According to DFT (PBEsol), Sb substituting for Si (site 2 of 3) in a sheet of Si3H (1 in 24) (remark: doubtful) has a work function of 3.52 eV.

At the r2SCAN meta-GGA level, BaScAlB2O7 in No. 146 (remark: doubtful) shows a hole mass (harmonic mean over directions) of 3.324 m_e.

At the PET-OMat-S (machine-learned potential) level, a (11-20)-oriented Ni2AsI surface in No. 187 (7.5 Å slab) shows a surface energy of 0.28 J/m².

At the PBE+D3(BJ) level, BiSbSe3 in R3m shows a bulk modulus of 46 GPa.

According to DFT-LDA, ordered ZnS0.6Se0.4 in No. 160 (remark: doubtful: it includes the strain energy of another functional's geometry) has a formation energy of -0.74 eV per atom.

At the PBEsol+D3(BJ) level, rhombohedral antimony in No. 166 (remark: doubtful) shows a density of states within about 0.2 eV of the Fermi level of 0.062 states/eV per atom.

In experiments on undoped Rb2TeBr6 (Fm-3m), the optical gap is 2.07 eV (powder, UV-visible absorption edge). At the PBE+D3(BJ) level, substitutional K on the Rb site in vacancy-ordered double perovskite Rb2TeBr6 (1 of 8 replaced) shows a computed widest gap near the Fermi level of 1.934 eV and a computed gap between filled and empty levels of 1.934 eV.

At the HSE06 hybrid DFT level, cesium lead chloride in No. 160 shows a computed band gap of 2.67 eV.

At the r²SCAN+rVV10 level, a two-dimensional structure of ordered Sn0.5Ge0.5Se in No. 26 (layer count 1) (remark: doubtful: it includes the strain energy of another functional's geometry) shows a formation energy of -0.19 eV per atom.

According to PBE+D3(BJ), a two-dimensional structure of InSbTe3 in No. 160 (3 monolayers) has a mean distance to the nearest neighbour of 2.972 Å, a height between the outermost atoms of 26.72 Å and a mean spacing of the layers of 9.815 Å.

According to vdW-DF, vulcanite (CuTe) in Pmmn has a density of states within about 0.4 eV of the Fermi level of 0.369 states/eV per atom.

Measurements on Si3N4 (P63/m) find an electronic permittivity of 4. According to DFT (PBEsol), willemite-II silicon nitride has a mean electronic relative permittivity of 4.743.

At the r²SCAN+D3(BJ) level, a sheet of α-PtO2 in P-3m1 (3 layers) shows a mean electron effective mass of 0.96 electron masses.

At the r2SCAN meta-GGA level, a neutral In vacancy in InGa3As4 in P-43m (32-atom cell) (remark: doubtful: the moment doesn't fit the electron count, so bands are partly filled on this k-mesh) shows a net spin moment of the cell of 1.889 μB and a largest spin moment on one atom of 0.167 μB.

At the MACE-MPA-0 (machine-learned potential) level, PZT 50/50 in No. 123 shows an elastic constant C44 of 70.61 GPa, a highest zone-centre vibration of the computed cell of 748.9 cm⁻¹, a Poisson's ratio (Hill average) of 0.295, a longitudinal speed of sound in a polycrystal of 5.872 km/s, a transverse speed of sound in a polycrystal of 3.167 km/s and an elastic Debye temperature of 439.9 K.

At the SevenNet-0 (machine-learned potential) level, N substituting for O in a sheet of CdH2O2 (1 in 14) shows a substitution energy of 4.27 eV.